Calculated properties

Q: What does HSE06 give for NbRh [Pm-3m]?
A: The computed band gap Eg is 0.00 eV.
As measured, NbRh (L1_0, P4/mmm) has a band gap of 0 eV (a metal, no gap).

Q: What does PET-OMat-S (machine-learned potential) give for MgCu2SnSe4 [P-42m]?
A: The average volume per atom is 24.7 Å3/atom.

Task: estimate the PBEsol result for ZnPd2Ta3 [P4mm, tetragonal].
Answer: heat of formation -0.26 eV per atom

Task: estimate the r2SCAN result for Ca3SSe2 [P-3m1] (at 0.5 GPa).
Answer: a 4.133 Å, cell length c 10.13 Å, density 3.438 g/cm³, average nearest-neighbor distance ⟨dNN⟩ 2.912 Å, min. Se–1NN distance 2.945 Å and first-shell Se bond distance (max.) 2.946 Å

Q: What does PET-OMat-S+D3(BJ) (machine-learned potential) give for Al2Ga2BAs5 [R3m, rhombohedral] ((10-10) in-plane biaxial strain of +1%) (remark: without LO-TO splitting)?
A: The highest phonon wavenumber at q = 0 (without LO–TO splitting) is 626 1/cm.

Q: What does PBEsol give for AlRhNi2 [P4/mmm, tetragonal]?
A: The bulk elastic modulus is 213 GPa.

Task: estimate the PBEsol result for Ca2AlGaTa2O10 [C2].
Answer: heat of formation -2.92 eV per atom

Q: What does PBEsol give for ScLiK2I3Br3 [Cm, monoclinic]?
A: The largest normal-mode wavenumber at the simulation cell's Brillouin-zone center is 255.3 1/cm and the mixing energy relative to K2LiScBr6 and K2LiScI6 in the I4/m structure is 1.311 meV atom⁻¹.

Task: estimate the r2SCAN result for AgBC4P4 [P-43m, cubic] (remark: doubtful).
Answer: harmonic mean of the directional hole effective masses 2.233 m_e

Q: What does r2SCAN+D4 give for BiSeI (bismuth selenoiodide) [P63mc, hexagonal]?
A: The average volume per atom is 35.2 Å3/atom.
As measured, BiSeI (Pnma) has a volume of 32.34 Å³/atom (293 K, diffraction).

Task: estimate the PET-MAD-S 1.6 (machine-learned potential) result for LuY2La3Se3S3 [Cm, monoclinic].
Answer: Hill shear modulus 36.92 GPa, VRH Young's modulus 96.13 GPa, largest normal-mode wavenumber at the simulation cell's Brillouin-zone center 268.1 1/cm, mixing energy relative to LaYSeS and LaLuSeS in the R3m structure 0.582 meV atom⁻¹, Poisson's ratio νH in the Hill approximation 0.302 and longitudinal sound velocity vl (polycrystalline) 4.573 km/s

Q: What does PBEsol give for cubic perovskite CsMgCl3 [Pm-3m]?
A: The εs is 8.4.

Q: What does PBEsol give for MgNi2P2 [Fmmm]?
A: The density of states N(E) averaged over approximately EF ± 0.4 eV is 0.420 states/eV per atom.

Task: estimate the r2SCAN+D4 result for Zn3BeS4 [P-4m2, tetragonal].
Answer: electron effective mass 0.25 m_e

Q: What does r2SCAN give for PdRh2Si2 [P4/mbm, tetragonal]?
A: The heat of formation is -0.75 eV per atom.

Q: What does r2SCAN give for ZrCdCu2S2Se2 [Fmm2, orthorhombic]?
A: The frequency of the lowest Γ-point optical mode (negative values denote imaginary frequencies) is 50.82 1/cm.

Q: What does SevenNet-0 (machine-learned potential) give for Zn2CaSr3 [P4/mmm, tetragonal] (remark: without LO-TO splitting)?
A: The highest phonon wavenumber at q = 0 (without LO–TO splitting) is 112 1/cm.

Task: estimate the PBEsol result for Mg2Cs2PSb [P4mm, tetragonal] (remark: doubtful).
Answer: εs 12.8

Q: What does PBEsol give for GaSi5 [P-3m1]?
A: The density is 3.948 g/cm³, the average nearest-neighbor distance ⟨dNN⟩ is 2.688 Å, the a is 2.734 Å and the avg. NN distance at the Si site (12 neighbors) is 2.734 Å.

Q: What does optPBE-vdW give for AlCd4 [Immm, orthorhombic] (remark: doubtful)?
A: The density of states N(E) averaged over approximately EF ± 0.2 eV is 0.345 states/eV per atom.

Task: estimate the r2SCAN result for AuNiSr2P2 [P-6m2, hexagonal].
Answer: heat of formation -0.96 eV per atom

Q: What does r2SCAN+SOC give for Sn6STe5 [P-3m1]?
A: The average volume per atom is 30.9 Å3/atom.

Q: What does r2SCAN give for SnTiBa2O6 [Fm-3m, cubic]?
A: The average volume per atom is 13.4 Å3/atom.

Task: estimate the r2SCAN result for RbMgCl3 (rubidium magnesium chloride) [Pm-3m, cubic] ((110) in-plane biaxial strain of -1%).
Answer: computed minimum direct energy gap 5.597 eV